DFT results

AM05 predicts that PtPdAg4 (space group Pmmm) has a density of states within about 0.2 eV of the Fermi level of 0.308 states/eV per atom. DFT (PBEsol) predicts that Tl2KGaF6 (space group Fm-3m) has a volume of 16.9 Å³ per atom. HSE06+D3 gives TiCl4 (space group I-42m) a lattice constant a of 5.539 Å, a lattice constant c of 10.58 Å, a density of 1.941 g/cm³ and a mean distance to the nearest neighbour of 2.163 Å. As measured, TiCl4 (phase not stated) has a density of 2.06 g/cm³. MACE-MPA-0 (machine-learned potential) gives yavapaiite-type BaGeP2O8 a volume of 13.8 Å³ per atom. When it is measured, the volume is 12.95 Å³/atom (293 K, diffraction). DFT (PBEsol) predicts that PtAg2Au (space group P4/mmm) has a density of states within about 0.4 eV of the Fermi level of 0.354 states/eV per atom and a highest zone-centre vibration of the computed cell of 192.9 cm⁻¹. DFT (PBEsol) gives Cd4SnSe5 (space group Imm2) an energy of formation of -0.46 eV per atom. DFT (PBEsol) predicts that Na4AuHCl2 (space group P2/m) has a bulk modulus of 22 GPa. DFT (PBEsol) predicts that Zr4InSiC2 (space group P-6m2) has an energy of formation of -0.82 eV per atom.